Ni3Fe2Co (space group P1) by r2SCAN => lattice parameter a 3.559 Å, lattice parameter b 4.408 Å, unit-cell parameter c 4.941 Å, D_calc 8.690 g/cc, avg. NN distance r_NN 2.437 Å, mean bond length at the Co site for 12-fold coordination 2.496 Å
VPt6Pd (space group P4/mmm) by PBEsol => lattice parameter a 3.878 Å, unit-cell parameter c 7.766 Å
NiCu2Al (space group I4/mmm), Ge_{Al} center, 20% Ge by r2SCAN (remark: doubtful: the k-mesh, or the interpolation on it, may be too coarse) => lattice parameter a 3.499 Å, unit-cell parameter c 7.643 Å
CuNiSbS3 (space group P212121) by HSE06 => lattice parameter a 5.053 Å, lattice parameter b 7.431 Å, unit-cell parameter c 12.50 Å, D_calc 4.814 g/cc, avg. NN distance r_NN 2.278 Å, minimum interatomic distance 2.220 Å [measured: a = 4.9, b = 7.422, c = 12.508 Å (X-ray diffraction, on the paper's own axes), density 4.966 g/cm³ (lapieite, calculated from X-ray cell)]
Mo2SSe2Te (space group P-6m2) by r2SCAN+D3(BJ) => lattice parameter a 3.321 Å, unit-cell parameter c 26.27 Å
B2 VRu (space group Pm-3m), Si substituting for V, 1 in 16 by r2SCAN => lattice parameter a 2.981 Å, average bond length at the dopant site (8 nearest neighbors) 2.498 Å, lattice volume change on a per-atom basis -0.500 %
BeZnI4 (space group C2), Te_{I} center, 1 in 24 by HSE06+D3 => lattice parameter a 6.157 Å, lattice parameter b 6.415 Å, unit-cell parameter c 11.70 Å, average bond length at the dopant site (2 nearest neighbors) 2.519 Å, lattice volume change on a per-atom basis -0.979 %
BaRuV2O8 (space group P-3m1) by r2SCAN => lattice parameter a 5.509 Å, unit-cell parameter c 7.143 Å, D_calc 4.141 g/cc, avg. NN distance r_NN 1.811 Å, minimum interatomic distance 1.648 Å
Ba3RuN3 (space group P63/m) by r2SCAN => lattice parameter a 8.225 Å, unit-cell parameter c 5.511 Å, D_calc 5.709 g/cc, avg. NN distance r_NN 2.251 Å, minimum interatomic distance 1.837 Å
La4AuAg2Ga (space group R-3m) by r2SCAN => lattice parameter a 5.357 Å, unit-cell parameter c 26.35 Å, D_calc 7.898 g/cc, avg. NN distance r_NN 3.249 Å, minimum interatomic distance 3.224 Å
bridgmanite (MgSiO3) (space group Pnma), As substituting for Mg, 1 in 8 by HSE06 => lattice parameter a 4.956 Å, lattice parameter b 6.885 Å, unit-cell parameter c 4.854 Å, average bond length at the dopant site (8 nearest neighbors) 2.385 Å, lattice volume change on a per-atom basis 2.444 %
Hf2ZrIr9 (space group P4/mmm), Pd_{Ir} center (site 3 of 4), 2.78% Pd by r2SCAN => lattice parameter a 3.948 Å, unit-cell parameter c 11.84 Å, average bond length at the dopant site (12 nearest neighbors) 2.799 Å, lattice volume change on a per-atom basis 0.072 %
WMoS2Se2 (space group P3m1), Sb substituting for Se (next to 3 W), 12.5% Sb by r2SCAN+D3(BJ) => lattice parameter a 3.239 Å, unit-cell parameter c 12.79 Å, average bond length at the dopant site (3 nearest neighbors) 2.773 Å, lattice volume change on a per-atom basis 1.294 %
Ti3Co5Al2 (space group P4/mmm) by r2SCAN => lattice parameter a 2.935 Å, unit-cell parameter c 14.59 Å, D_calc 6.505 g/cc, avg. NN distance r_NN 2.527 Å, minimum interatomic distance 2.517 Å
Pd3Ni5Ge4 (space group Pm), Cu_{Pd} center (site 1 of 3), 1 in 6 by r2SCAN => lattice parameter a 5.071 Å, lattice parameter b 3.706 Å, unit-cell parameter c 8.224 Å, average bond length at the dopant site (13 nearest neighbors) 2.724 Å, lattice volume change on a per-atom basis -1.187 %
Mg4NiZn (space group Fmmm), Au_{Zn} center, 1 in 4 by r2SCAN => lattice parameter a 8.997 Å, lattice parameter b 8.990 Å, unit-cell parameter c 10.96 Å, average bond length at the dopant site (10 nearest neighbors) 2.778 Å, lattice volume change on a per-atom basis 0.261 %
ilmenite CdSnO3, Ir_{Cd} center, 1 in 8 by r2SCAN => lattice parameter a 5.488 Å, unit-cell parameter c 14.82 Å, average bond length at the dopant site (6 nearest neighbors) 2.135 Å, lattice volume change on a per-atom basis -0.872 %
CoSn4 (space group Ccce) by PBEsol => lattice parameter a 6.170 Å, lattice parameter b 11.48 Å, unit-cell parameter c 6.107 Å, D_calc 8.195 g/cc, avg. NN distance r_NN 2.654 Å, minimum interatomic distance 2.654 Å
Ta3W2Mo (space group P3m1) by r2SCAN => lattice parameter a 4.584 Å, unit-cell parameter c 5.521 Å
Ba3ScIr2O9 (space group P-3m1), Y substituting for Ba (site 1 of 2), 1 in 6 by r2SCAN => lattice parameter a 5.734 Å, unit-cell parameter c 6.976 Å, lattice volume change on a per-atom basis -1.539 %
Fe4CoPdNi2 (space group Pm) by PBEsol => lattice parameter a 6.674 Å, lattice parameter b 2.624 Å, unit-cell parameter c 10.61 Å
In2V2O7 (space group C2/m), Pb substituting for In, 12.5% Pb by PBEsol => lattice parameter a 6.391 Å, lattice parameter b 9.197 Å, unit-cell parameter c 5.145 Å, average bond length at the dopant site (6 nearest neighbors) 2.419 Å, lattice volume change on a per-atom basis 1.829 %
MoP2 (space group Cmc21) by r2SCAN => lattice parameter a 3.160 Å, lattice parameter b 11.20 Å, unit-cell parameter c 5.005 Å [measured: a = 3.13, b = 11.12 Å (single crystal, single-crystal X-ray diffraction, on the paper's own axes)]
Ga4B4P5TeSb2 (space group P1), close pair by r2SCAN => lattice parameter a 7.509 Å, lattice parameter b 8.381 Å, unit-cell parameter c 9.722 Å, closest separation of the Te atom pair 3.573 Å